DFT results

BEEF-vdW run on Cs2PbCl2At2 [I4/mmm], 6 GPa finished: calculated smallest valence-to-conduction band gap at the same k-point = 2.201 eV
PET-OMAD-S (machine-learned potential) run on Sn2Ge3 [Imma] finished: enthalpy of formation = 0.05 eV per atom
DFT-PBEsol run on NaPVO4 [I-4], at the lattice parameters of NaBVO4 finished: electronic density of states near the Fermi level (within about 0.2 eV) = 0.558 states/eV per atom, near-EF spin polarization = 100 %, largest local spin magnetic moment μ_spin = 2.139 μ_B
r2SCAN+rVV10 run on V2AsC [P63/mmc] finished: electronic density of states near the Fermi level (within about 0.2 eV) = 0.537 states/eV per atom
CHGNet 0.3.0 (machine-learned potential) run on Fe7Al2 [P-3m1], 3 GPa finished: lowest Γ-point phonon frequency excluding acoustic modes (imaginary reported as negative) = 75.61 1/cm
DFT-HSE06 run on HfZr3Zn2N2 [Cm] finished: V/N = 16.0 A^3/atom
DFT (LDA) run on CdHg2Zn2S5 [Imm2], at the lattice parameters of CdHg2Zn2Se5 finished: calculated band gap = 0.00 eV
PET-OMat-S (machine-learned potential) run on WNi4 [R-3m] finished: polycrystalline shear modulus in the Voigt-Reuss-Hill approximation = 57.65 GPa, E_VRH = 158.2 GPa, elastic constant C11 = 297.8 GPa, elastic constant C12 = 209.9 GPa, elastic constant C13 = 116.7 GPa, elastic constant C33 = 374.0 GPa; vs experiment: WNi4 (alloy, Fm-3m): Young's modulus = 253 GPa (film, nanoindentation)
DFT-r2SCAN run on Mg2GaSi [Amm2] finished: electronic density of states near the Fermi level (within about 0.2 eV) = 0.164 states/eV per atom, average electron speed at the Fermi level = 9.927 10⁵ m/s
AM05 run on FePb [Cmmm] finished: calculated band gap = 0.00 eV
rev-vdW-DF2 run on PtS2 [R-3m], -3.6% (0001) biaxial strain finished: unit cell dimension a = 3.440 Å, c lattice constant = 32.97 Å, density = 7.641 g/cm³, mean nearest-neighbor separation = 2.377 Å, shortest Pt–neighbor distance in the first coordination shell = 2.375 Å, maximum first-shell bond length around platinum = 2.382 Å; vs experiment: unstrained PtS2 (hexagonal, P-3m1): density = 7.66 g/cm³ (powder)
HISS run on WIr2 [Cmcm], at the lattice parameters of WNi2 finished: calculated band gap = 0.00 eV